Simulation summary

According to BLYP, copper diphosphide [P2_1/c] has a mean atomic volume of 18 Å3/atom. In the lab, CuP2 (P21/c) shows a volume of 16.14 Å³/atom (diffraction). At the GGA-PBEsol level, infinite-layer LaNiO2 shows a Ni spin moment of 0.58 μ_B. According to MS2, pyrite-type osmium disulfide has an a of 5.617 Å. When OsS2 (Pa-3) is measured, a = 5.62 Å. At the vdW-DF3-opt2 level, HfB2O5 [P21/c] shows an aggregate shear modulus of 143 GPa, a Young's modulus (isotropic average) of 355 GPa, an isotropic Poisson's ratio of 0.245, a single-crystal elastic constant C11 of 403 GPa, a single-crystal elastic constant C12 of 144 GPa and a single-crystal elastic constant C13 of 110 GPa. According to GGA-PBEsol, hexagonal vanadium diboride has an aggregate shear modulus of 257 GPa, a Young's modulus (isotropic average) of 599 GPa, an isotropic Poisson's ratio of 0.168, a single-crystal elastic constant C11 of 712 GPa, a single-crystal elastic constant C12 of 127 GPa and a single-crystal elastic constant C13 of 135 GPa. Experiment gives it a Young's modulus of 510 GPa. According to G₀W₀@r2SCAN, plus r2SCAN's shift by spin-orbit coupling, Cd12Ge17B8O58 [P-4] (single point on the r2SCAN geometry) has a computed Eg of 4.5 eV. Experiment gives Cd12Ge17B8O58 (phase not stated) a band gap of 4.27 eV (powder). At the optB86b-vdW level, dicalcium magnesium disilicate [P-42_1m] shows an a of 7.835 Å and a c of 4.994 Å. In the lab, it shows a = 7.843, c = 5.01 Å (akermanite (melilite type)). At the BEEF-vdW level, Rb4Ge(P2Se6)2 [Pca2_1] shows an a of 14.820 Å, a unit-cell parameter b of 7.635 Å and a c of 25.110 Å. When it is measured, a = 14.188, b = 7.357, c = 24.291 Å (293 K, diffraction, on the paper's own axes). At the HSE06+D3 level, potassium triniobate [Cmcm] (remark: the highest of several in any direction) shows a LO(Γ) frequency of 1045 cm-1. At the vdW-DF2 level, titanium dibromide [P-3m1] shows a mean atomic volume of 29 Å3/atom. At the r²SCAN level, melilite-type Ca2ZnSi2O7 shows a total (electronic + ionic) dielectric constant of 11. Experiment gives Ca2ZnSi2O7 (P-421m) a static permittivity of 11 (polycrystal, microwave measurement). At the rVV10 level, iron orthogermanate [Fd-3m] shows a computed Eg of 0.0 eV. As measured, Fe2GeO4 (Fd-3m) has an optical gap of 2.3 eV (spinel, single crystal, approximate, optical absorption edge). According to vdW-DF-cx, YAg [Pm-3m] has a mean atomic volume of 23 Å3/atom. In experiments on it, the volume is 23.52 Å³/atom (diffraction). At the MS2 level, YAg2 [I4/mmm] shows an E_f of -0.3 eV per atom. When it is measured, the formation enthalpy is -79.8 kJ/mol (high-temperature direct synthesis calorimetry). According to r²SCAN, cubic cesium hexabromostannate has a computed Eg^dir of 1.83 eV. At the PBE0 level, barium magnesium tantalate [P-3m1] shows an a of 5.773 Å and a c of 7.095 Å. As measured, it has a = 5.782, c = 7.067 Å (trigonal). According to r2SCAN+rVV10, rock-salt tin telluride has an aggregate shear modulus of 31.7 GPa, a Young's modulus (isotropic average) of 77.6 GPa, an isotropic Poisson's ratio of 0.223, a single-crystal elastic constant C11 of 137 GPa, a single-crystal elastic constant C12 of 1.8 GPa and a single-crystal elastic constant C13 of 1.8 GPa. As measured, SnTe (Fm-3m) has a shear modulus of 20.8 GPa (isotropic average of measured elastic constants), a Young's modulus of 51.2 GPa (ultrasonic pulse echo), a Poisson's ratio of 0.3 (ultrasonic pulse echo), a C11 of 112.5 GPa (298 K) and a C12 of 2.1 GPa (298 K). At the PBE+D3 level, cubic copper nitride (remark: the highest polar mode's) shows a zone-centre transverse optical phonon frequency of 668 cm-1. At the r2SCAN+D3 level, aluminum antimonide [F-43m] shows an E_f of -0.2 eV per atom. Measurements on it find a formation enthalpy of -50.2 kJ/mol, or -0.26 eV/atom (cubic, 298 K). At the r2SCAN+rVV10 level, AlB2-type titanium diboride [P6/mmm] shows a single-crystal elastic constant C33 of 468 GPa, a single-crystal elastic constant C44 of 270 GPa and a single-crystal elastic constant C66 of 307 GPa. Experimentally, TiB2 (P6/mmm) has a C33 of 440 GPa (single crystal), a C44 of 263.2 GPa (single crystal, 300 K, rectangular parallelepiped resonance) and a C66 of 299 GPa (single crystal, 300 K, rectangular parallelepiped resonance). According to rev-vdW-DF2, SrBi2O6 [P-31m] has an a of 5.624 Å and a c of 5.336 Å. Experimentally, SrBi2O6 (P-31m) has a = 5.541, c = 5.34 Å (diffraction). According to HSE06+D3, hexagonal pentatitanium trisilicide has a net magnetic moment μ of 0.0 Bohr magnetons per atom. According to PBE0, Reuss's bound, as under hydrostatic pressure, delta-dinickel silicide has a bulk modulus K of 196 GPa. As measured, it has a bulk modulus of 147 GPa (orthorhombic Pbnm, x-ray diffraction). At the PBE0 level, C15 HoPt2 shows an a of 7.605 Å. In experiments on HoPt2 (Fd-3m), a = 7.591 Å (diffraction). At the r²SCAN level, europium iron garnet [Ia-3d] shows a Eu spin moment of 6.02 μ_B and a Fe spin moment of 3.78 μ_B. At the PBE0 level, In2BP3O12 [P6_3/m] shows a computed Eg^dir of 6.84 eV. At the GGA-PBEsol level, Ca3Ga3TaSi2O14 [P321] shows an E_f of -2.7 eV per atom. According to diffusion Monte Carlo, α-bismuth oxide (single point on the r2SCAN geometry) has an atomization energy per atom of 3.82 eV per atom. Measurements on it find a cohesive energy of 3.61 eV per atom (heats of formation). According to GGA-PBE, KOH [P21/c] has an E_f of -1.3 eV per atom. Measurements on KOH (P21/m) find a formation enthalpy of -424.8 kJ/mol (298 K). At the r2SCAN0 level, tetragonal CsO2 [I4/mmm] shows a mean atomic volume of 23 Å3/atom. Measurements on it find a volume of 24.55 Å³/atom (diffraction). According to vdW-DF-cx, cesium carbonate [P2_1/c] (remark: it relaxed far from the starting structure) has an E_f of -1.9 eV per atom. Measurements on Cs2CO3 (P21/c) find a formation enthalpy of -274.2 kcal/mol (298 K). At the HSEsol level, zirconium triiodide [Pmmn] shows a computed Eg of 0.8 eV.